| formula | space group | case | method | remark | result | measured |
|---|---|---|---|---|---|---|
| Zr3SnTe8 | P63mc | - | MS-B86bl | - | density of states N(E) averaged over approximately EF ± 0.4 eV 0.392 states/eV per atom | - |
| CaNi2SiAs | I4mm, no. 107 | point defect As_i^{0}, 25-atom host supercell | PBEsol | - | density of states N(E) averaged over approximately EF ± 0.4 eV 0.451 states/eV per atom | - |
| Si5C3 | I-42m, no. 121 | point defect C_Si^{0} (4-fold site), 32-atom host supercell | r2SCAN+rVV10 | - | calculated largest energy gap near the Fermi level 0.502 eV; calculated energy gap between occupied and unoccupied states 0.502 eV | - |
| Ni2AlB2 | P2/m, no. 10 | - | PBEsol+DMFT | - | calculated energy band gap 0.00 eV | - |
| Ba4MgZnBi4 | I222, no. 23 | - | PET-OMat-S (machine-learned potential) | - | volume 39.7 Å3/atom | - |
| Cs2TeCl4Br2 | I4/mmm, no. 139 | (101) slab, t_film = 12.2 Å | rSCAN | doubtful: it includes the strain energy of another functional's geometry | surface energy γ 0.07 J/m^2 | - |
| Ca4Cu3Al | Pmm2 | Ag substituting for Cu (site 1 of 3), 1 in 12 | HSE06 | - | density of states N(E) averaged over approximately EF ± 0.4 eV 0.543 states/eV per atom | - |
| MgTiZn | P4/nmm, no. 129 | (001) slab, t_film = 10.3 Å | PET-MAD-S 1.6 (machine-learned potential) | - | surface energy γ 0.92 J/m^2 | - |
| Sn3O4 | P21/c | Ta substituting for Sn (3-fold site), 1 in 12 | HISS | doubtful | calculated largest energy gap near the Fermi level 1.591 eV | Sn3O4 (P21/c): band gap = 2.61 eV (nanostructure, diffuse reflectance) |
| Ta3V2Ni | Cmmm, no. 65 | - | PBEsol | - | density of states N(E) averaged over approximately EF ± 0.4 eV 1.167 states/eV per atom; ΔH_mix relative to V5Ni (Cmmm) and Ta5Ni (Cmmm) -13.22 meV atom⁻¹ | - |
| PtZn3 | Pm-3m, no. 221 | point defect V_Zn^{0}, 32-atom host supercell | r2SCAN | - | mean outward displacement of first-shell atoms from the defect site -0.049 Å; maximum host-atom displacement 0.100 Å | - |
| FeCoSb4 | P2/m, no. 10 | (110) slab, t_film = 8.4 Å | PBEsol | doubtful | mean nearest-neighbor separation 2.462 Å; distance between the top and bottom atomic planes of the slab 6.473 Å; minimum interatomic distance 2.441 Å | - |
| CuZn2Al | Pmmn, no. 59 | - | PBEsol | - | density of states N(E) averaged over approximately EF ± 0.2 eV 0.213 states/eV per atom | - |
| NbCo2Ni | R-3m, no. 166 | - | r2SCAN | doubtful; without LO-TO splitting | highest-frequency Γ mode without LO–TO splitting 292 cm^-1 | - |
| MgCN2 | R-3m, no. 166 | point defect Pt_Mg, 1 out of 16 | r2SCAN | - | substitution energy 5.64 eV | - |
| Pd6Ge2S | P-62m, no. 189 | (10-10) slab, t_film = 6.0 Å | r2SCAN+SOC | doubtful: it includes the strain energy of another functional's geometry | surface energy γ 1.43 J/m^2 | - |
| In4N2PAs | P-42m, no. 111 | point defect V_P^{0}, 32-atom cell, chemical potentials of the pure elements | OFR2 | doubtful: it includes the strain energy of another functional's geometry | formation enthalpy 0.65 eV | - |
| Au5AgGa | P4/mmm | neutral Ag vacancy, 28-atom cell, from the pure elements | PET-OMat-S (machine-learned potential) | - | formation enthalpy 0.57 eV | - |
| ordered Sr0.8Ca0.2O | I4/m, no. 87 | (001) slab, t_film = 7.6 Å | SCAN+rVV10 | - | ionization potential (IP) 3.87 eV | - |
| Ni3S2 | R32 | (0001) surface, 4.7 Å film | r2SCAN | - | work function Φ 5.39 eV | - |
| GdCuS2 | P21/c, no. 14 | (100) slab, t_film = 12.5 Å | r2SCAN | - | largest local magnetic moment (spin contribution) 6.998 Bohr magnetons | - |
| AlGa3Sn4Te4 | Pm, no. 6 | - | rVV10 | - | incompressibility 27 GPa | - |
| Pt2Si | I4/mmm, no. 139 | point defect Sb_Pt, 12.5% Sb doping | r2SCAN | - | cell parameter a 3.954 Å; c 6.292 Å; average of the 10 shortest interatomic distances from the doping site 2.818 Å; atomic volume change ΔΩ/Ω0 6.142 % | - |
| K2TiS3 | C2/c | neutral Ti vacancy, 24-atom cell | B3PW91 | - | calculated largest energy gap near the Fermi level 2.908 eV; calculated energy gap between occupied and unoccupied states 2.908 eV | - |
| TiAuAl2 | P4/mmm, no. 123 | point defect V_Al^{0}, 32-atom cell, chemical potentials of the pure elements | PBEsol | - | formation enthalpy 2.20 eV | - |
| TaRh3 | P63/mmc | (0001) surface, 6.6 Å film | r2SCAN | - | work function Φ 5.01 eV | - |
| Zr7CrN8 | R-3m, no. 166 | - | r2SCAN | - | cell parameter a 3.217 Å; c 62.40 Å | - |
| Ta4N5 | - | (100) film, about 14 Å thick | HSEsol | - | calculated energy band gap 0.00 eV | - |
| RbGeVCl6 | P312, no. 149 | (11-20) slab, t_film = 9.8 Å | PBEsol | - | calculated energy band gap 0.00 eV | - |
| Fe3B2 | P4/mbm | (101) surface, 6.3 Å film | HSE06 | - | net spin moment 1.54 Bohr magnetons per atom | - |
| SnGeC3Si7 | Cm, no. 8 | - | PBEsol | - | density of states N(E) averaged over approximately EF ± 0.4 eV 0.247 states/eV per atom; ΔH_mix relative to SnGe4Si7 (Cm) and SnC4Si7 (Cm) -0.056 meV atom⁻¹ | - |
| ordered HfTe1.5Se2.5 | Pm, no. 6 | - | HSE06 | - | formation energy -0.76 eV atom⁻¹ | - |